Computed values

According to PBE+D3, cubic EuB6 (#221) has a bulk modulus B of 159 GPa. In experiments on it, the bulk modulus is 139 GPa (powder, 295 K, synchrotron X-ray diffraction to 30 GPa in neon).

According to PBE0, monoclinic NiNaO2 (remark: in its own antiferromagnetic order) has a total magnetic moment per atom of 0.00 μ_B/atom.

At the r²SCAN+rVV10 level, arcanite (K2SO4) shows a mean atomic volume of 14.9 Å^3/atom. In the lab, it shows a volume of 15.17 Å³/atom (15 K, diffraction).

According to vdW-DF3-opt2, Er3Al5O12 (Ia-3d) (remark: 4f levels left out) has a calculated minimum direct band gap of 4.72 eV.

According to PBEsol, fluorite-type PrH2 has a mean atomic volume of 13.9 Å^3/atom. In the lab, it shows a volume of 13.99 Å³/atom (diffraction).

At the RPBE level, orthorhombic Pb4V2O21Se6 (#43) (remark: it relaxed far from the starting structure) shows a lattice parameter along the a axis of 12.715 Å, a b-axis lattice constant of 29.298 Å and a c-axis length of 14.444 Å. In experiments on Pb4V2O21Se6 (Fdd2), a = 12.215, b = 25.029 Å (single crystal, 296 K, single-crystal X-ray diffraction, on the paper's own axes).

According to mBJ, hexagonal Bi3TeO9B (#173) (on the r2SCAN structure) has a calculated minimum direct band gap of 4.22 eV.

At the r²SCAN, at 300 K with vibrations level, calcite CaCO3 (#167) shows a mean atomic volume of 12.4 Å^3/atom. In the lab, it shows a volume of 12.20 Å³/atom (diffraction).

At the RPBE level, scheelite-type MoPbO4 (remark: without LO-TO splitting) shows an ω_max(Γ) of 848 1/cm. Measurements on it find a highest zone-centre phonon of 876 cm⁻¹ (tetragonal wulfenite, powder, Raman spectroscopy).

According to PBEsol, Ba2GdInSe5 (Cmc21) has an E_f of -1.65 eV atom⁻¹.

At the vdW-DF-cx level, cubic CdO (#225) shows an E_f of -1.13 eV atom⁻¹. In experiments on it, the formation enthalpy is -258.2 kJ/mol (fcc, 298 K).

According to PBE0, tetragonal Mn2BaSb2 (#139) has a calculated VBM–CBM gap of 1.45 eV. Experimentally, Mn2BaSb2 (I4/mmm) has a band gap of 0.41 eV (tetragonal ThCr2Si2-type, four-probe electrical resistivity).

According to r2SCAN, rutile MgF2 (P42/mnm) has a static k value of 5.1. Measurements on it find a static permittivity of 5.5.

According to PBE+D3, K2NiF4-type RuSr2O4 has a mean atomic volume of 13.6 Å^3/atom. As measured, it has a volume of 13.75 Å³/atom (diffraction).

At the HSE06+D3 level, Nd3Te4 (I-43d) shows a lattice parameter along the a axis of 9.312 Å. Experiment gives it a = 9.43 Å (diffraction).

According to PBE+D3, argyrodite-type Ag8SiS6 (#33) (remark: it relaxed far from the starting structure) has a lattice parameter along the a axis of 14.919 Å, a b-axis lattice constant of 7.327 Å and a c-axis length of 10.467 Å. Experimentally, it has a = 15.024, b = 7.428, c = 10.533 Å (diffraction, on the paper's own axes).

According to HSEsol, monoclinic In3AgK2Se6 (#15) has a calculated VBM–CBM gap of 2.05 eV.

At the BLYP level, antifluorite Mg2Ge shows a rigidity modulus μ of the isotropic aggregate of 40.6 GPa, a tensile modulus (isotropic) of 93.8 GPa, an aggregate Poisson's ratio of 0.156, a C11 of 102 GPa, a C12 of 17.0 GPa and a C13 of 17.0 GPa. Experimentally, it has a shear modulus of 46.9 GPa (single crystal, isotropic average of measured single-crystal elastic constants), a C11 of 117.9 GPa (sound velocities) and a C12 of 23 GPa.

At the revPBE level, orthorhombic Fe2BaSe3 (#62) shows an E_f of -0.85 eV atom⁻¹.

At the SCAN level, Ba3GeS5 (Pnma) shows an E_f of -1.88 eV atom⁻¹.

According to AM05, spinel Ga2ZnO4 (#227) has a mean atomic volume of 10.4 Å^3/atom.

According to MS2, YB4 (P4/mbm) has an E_f of -0.61 eV atom⁻¹. In experiments on it, the formation enthalpy is -261.7 kJ/mol (UB4 type, 298 K, reaction calorimetry with Pt).

According to HSE06, rock-salt CsF (Fm-3m) (on the r2SCAN structure) has a calculated minimum direct band gap of 7.53 eV.

According to r²SCAN+rVV10, orthorhombic PdI2O6 (#61) has a calculated minimum direct band gap of 1.53 eV.